formula & symmetry & system & theory & remark & result & experimental value \\
\hline
cubic perovskite strontium chromite & - & neutral V_Sr defect, 40-atom supercell & DFT (r2SCAN) & doubtful & average DOS within approximately ±0.4 eV of the Fermi level 0.461 states/eV per atom & - \\
cobalt aluminide(10-10) surface & R-3m, rhombohedral & 4.6 Å thin film & DFT (PBEsol) & - & surface energy σ 1.76 J/m^2 & - \\
SnSTe & - & 2D form & DFT (LDA) & doubtful & average DOS within approximately ±0.4 eV of the Fermi level 0.377 states/eV per atom & - \\
GaAlAsSb & P3m1, trigonal & - & DFT (PBEsol) & - & lattice parameter a 4.180 Å; c lattice constant 6.875 Å & - \\
rutile-type silica(100) surface & - & 6.3 Å thin film & HSE06@PBE & - & calculated lowest direct bandgap 6.669 eV & bulk SiO2 (P42/mnm): optical gap 8.75 eV (single crystal, 290 K, optical absorption threshold) \\
orthorhombic ZnGeN2 & Pna21 & - & HSE06@PBE & - & calculated E_gap 3.40 eV & band gap 3.3 eV (orthorhombic, direct) \\
MnSeO4 & Cmcm & neutral Mn vacancy, 36-atom cell & RPBE & not the ground state & net μ_spin per cell 23 μB; maximum site-projected spin moment 4.242 μB & - \\
VTaO4 & Pmn21 & - & DFT (LDA) & doubtful & average nearest-neighbor distance ⟨d_NN⟩ 1.901 Å; b lattice parameter 9.245 Å; mean separation ⟨d⟩ between tantalum and its 6 closest neighbors 1.985 Å & - \\
Al2B3P5(010) surface & Cm, monoclinic & 6.8 Å thin film & HSE06@PBE & - & calculated E_gap 1.49 eV & - \\
TaSeTe & R3m, rhombohedral & 2D form, 4L & PBE+D3(BJ) & - & average DOS within approximately ±0.2 eV of the Fermi level 0.857 states/eV per atom & - \\
indium phosphide(110) surface & - & 8.2 Å thin film & DFT (LDA) & - & surface energy σ 0.78 J/m^2 & surface energy 0.86 J/m² (single crystal, (110) face, indentation bend fracture) \\
wurtzite aluminum arsenide & P63mc, hexagonal & - & DFT (PBEsol) & - & atomic volume 22.9 Å³ per atom & AlAs (F-43m): volume 22.67 Å³/atom (diffraction) \\
Cd2ZnTe3 & P3m1 & (11-20) surface, 6.9 Å film & DFT (PBE) & - & IP 5.29 eV & - \\
B3P2N & Cmc21, orthorhombic & - & DFT (PBEsol) & - & mean separation ⟨d⟩ between phosphorus and its 4 closest neighbors 1.961 Å & - \\
γ-GaSe & R3m & - & PET-OMAD-S+D3(BJ) (machine-learned potential) & - & formation energy from the elements -0.52 eV per atom & GaSe (P-6m2): formation enthalpy -159 kJ/mol (298 K) \\
B2NP(11-20) surface & R3m, rhombohedral & 7.3 Å thin film & DFT (PBE) & - & IP 5.05 eV & - \\